DFT results

r2SCAN meta-GGA predicts that ilmenite-type manganese metagermanate in R-3, rhombohedral has a volume of 10.4 Å³ per atom. In experiments on MnGeO3 (Pbca), the volume is 12.20 Å³/atom (diffraction). r2SCAN meta-GGA gives Ba2TiTaO6 in Fm-3m, cubic a density of 7.47 g/cm³, an energy above competing phases of -8 meV/atom, a cohesive energy of 6.70 eV/atom and a states at Fermi level of 0.24 per eV per atom. r2SCAN meta-GGA predicts that iridium diboride (IrB2) in Fm-3m, cubic has a net magnetic moment of 0.00 μB per atom. r2SCAN meta-GGA gives Eu2Au2Cd in Immm, orthorhombic a volume of 25.9 Å³ per atom. r2SCAN meta-GGA predicts that Ta3As2Te2 in R-3m has a net magnetic moment of 0.00 μB per atom. DFT (PBE) gives CrTeI in Pmmn, orthorhombic a net magnetic moment of 1.00 μB per atom. r2SCAN+U predicts that Li2FeSiO4 in P21/m has a volume of 9.5 Å³ per atom. In experiments on Li2FeSiO4 (Pmn21), the volume is 10.44 Å³/atom (diffraction). G0W0 with the Bethe-Salpeter equation (from r2SCAN) predicts that AgAl3S5 in P1, triclinic (remark: estimated for the indirect exciton, with the direct one at 4.10 eV) has a theoretical optical gap by G0W0 and the Bethe-Salpeter equation of 3.82 eV. r2SCAN+rVV10 gives lithium hexafluoroaurate (LiAuF6) in R-3, rhombohedral a bulk modulus of 33 GPa. r2SCAN meta-GGA predicts that diyttrium tritelluride (Y2Te3) in Fddd, orthorhombic has a bulk modulus of 33 GPa. r2SCAN meta-GGA gives FeCo3 in P4/mmm, tetragonal a density of 8.63 g/cm³, an energy above competing phases of 1 meV/atom, a cohesive energy of 4.82 eV/atom and a states at Fermi level of 0.62 per eV per atom. r2SCAN meta-GGA predicts that Rb2K2Lu4Nb2O13 in C2/c, monoclinic has a formation energy of -3.04 eV per atom.